First-principles data

Mn3WO6 in #146 | r2SCAN+rVV10 | highest spin magnetic moment among all atomic sites: 4.374 Bohr magnetons [experimental value: ordered moment = 4.2 μB (Ni3TeO6-type, for Mn, 5 K, neutron powder diffraction)]
TaHfWC3 in Imm2 | DFT-LDA (remark: doubtful: it includes the strain energy of another functional's geometry) | enthalpy of formation: -0.56 eV/atom